When ordered PdIn₀.₅Al₀.₅ (P4/mmm, tetragonal) is calculated with SevenNet-l3i5 (machine-learned potential), the B0 is 110 GPa. When B₄N₃As (P3m1, trigonal) ((0001)-plane biaxial strain: +1.2%) is calculated with BLYP (remark: doubtful), the E(ε) − E(0) is 3.669 meV atom⁻¹. When Heusler InPd₂Mn ((001)-plane biaxial strain: +1.5%) is calculated with SOGGA, the lowest zone-center optical phonon frequency (negative if imaginary) is 119.4 1/cm. We ran GFN1-xTB (tight binding) on Al₃PAs₂ (P3m1, trigonal) (under an applied pressure of 1.5 GPa) and found that its average volume per atom is 21.1 Å³/atom. When In₂Al₂N₂PAs (Cm, monoclinic) is calculated with DFT-HSE06, the density of states N(E) averaged over approximately EF ± 0.4 eV is 0.072 states/eV per atom and the alloy formation enthalpy from the Cm parent compounds In₄N₂PAs and Al₄N₂PAs is 9.958 meV atom⁻¹. When Mg2PtAl (P63/mmc) is calculated with r²SCAN-L, the density of states N(E) averaged over approximately EF ± 0.2 eV is 0.292 states/eV per atom. We ran DFT-PBEsol on CuBO₂ (C2/m, monoclinic) and found that its average volume per atom is 10.9 Å³/atom. We ran PET-MAD-S 1.6 (machine-learned potential) on Zn₂Cu₃Y (Cmmm, orthorhombic) and found that its B0 is 96 GPa. Experimentally, MnGa2S4 (C2/c) has a volume of 20.77 Å³/atom (diffraction). When manganese gallium sulfide (I4̄, tetragonal) is calculated with DFT (LDA), the average volume per atom is 20.2 Å³/atom. We ran DFT-r2SCAN on TlPtHfLi (F4̄3m, cubic) and found that its E_form is -0.60 eV atom⁻¹. We ran SCAN on NaBC (P6₃/mmc, hexagonal) and found that its average volume per atom is 9.4 Å³/atom. Measurements on MgO (Fm-3m) find a band gap of 7.83 eV. When MgO (P42/mnm) is calculated with GW (G0W0 from r²SCAN), the calculated smallest valence-to-conduction band gap at the same k-point is 6.026 eV.